Computed values

[HSE] Ti2ZnGa in P4/mmm: volume = 15.4 Å³/atom
[LDA] trigonal SnHfS4 in P-3m1, trigonal: volume = 21.2 Å³/atom
[Stillinger-Weber (force field)] rhombohedral ordered HgS0.6Te0.4 in R3m, rhombohedral: volume = 28.1 Å³/atom
[MACE-MPA-0 (machine-learned potential)] rhombohedral ZrGaCN in R3m, rhombohedral: volume = 11.7 Å³/atom
[r²SCAN] Pb3CdSe2Te2 in R3m: volume = 30.3 Å³/atom
[GGA-PBEsol] monoclinic ordered Ta0.5Nb0.5Pt in C2/m, monoclinic: volume = 15.9 Å³/atom
[r2SCAN+rVV10] monoclinic CuMnSr4O6 in C2/m, monoclinic: volume = 14.4 Å³/atom
[BEEF-vdW] MgO, +1.2% isotropic strain within the (110) plane: volume = 9.9 Å³/atom [measured: unstrained MgO (Fm-3m): volume = 9.34 Å³/atom (300 K, diffraction)]
[TM] TaNb5S6 in P-31m, +2% biaxial strain in the (0001) plane: volume = 15.6 Å³/atom
[GGA-PBEsol] orthorhombic ordered Cs0.2Rb0.8Cl in Immm, orthorhombic: volume = 36.3 Å³/atom
[PET-MAD-S 1.6 (machine-learned potential)] trigonal Bi2In5Cs in P3m1, trigonal: volume = 36.7 Å³/atom
[r²SCAN] tetragonal Sn2Zr in I4/mcm, tetragonal: volume = 26.8 Å³/atom
[GGA-PBEsol] orthorhombic ordered Sn0.5Ge0.5 in Cmc21, orthorhombic: volume = 27.1 Å³/atom
[LDA] InGa3P4 in P3m1, -2.4% biaxial strain in the (10-10) plane: volume = 20.5 Å³/atom
[GGA-PBEsol] orthorhombic AuMgRbSe2 in Cmme, orthorhombic: volume = 27.4 Å³/atom
[LDA] tetragonal CuNiTi4 in P4/mmm, tetragonal: volume = 14.0 Å³/atom
[r2SCAN-L] rhombohedral Bi2Ag3K3 in R-3m, rhombohedral: volume = 32.2 Å³/atom
[GGA-PBEsol] orthorhombic Al5PtWTi in Pmm2, orthorhombic: volume = 15.0 Å³/atom
[GGA-PBEsol] tetragonal ZnAl2Ba3 in P4/mmm, tetragonal: volume = 32.8 Å³/atom
[SevenNet-l3i5 (machine-learned potential)] Mg3HgO4 in P-6m2: volume = 13.5 Å³/atom
[PET-OMat-S+D3(BJ) (machine-learned potential)] In3Ga2P3Sb2 in R3m, +2% uniaxial strain along [1-100]: volume = 26.9 Å³/atom
[HSE] tetragonal Ni2B in I4/mcm, tetragonal, +1% isotropic strain within the (001) plane: volume = 8.6 Å³/atom [measured: unstrained Ni2B (I4/mcm): volume = 8.82 Å³/atom (diffraction)]
[GGA-PBEsol] rhombohedral CdCN2 in R-3m, rhombohedral, +3% isotropic strain within the (11-20) plane: volume = 13.5 Å³/atom [measured: unstrained CdCN2 (R-3m): volume = 13.10 Å³/atom (diffraction)]
[GGA-PBEsol] tetragonal CdAs2 in I4122, tetragonal, uniaxial strain ∥ [110]: -2.25%: volume = 24.2 Å³/atom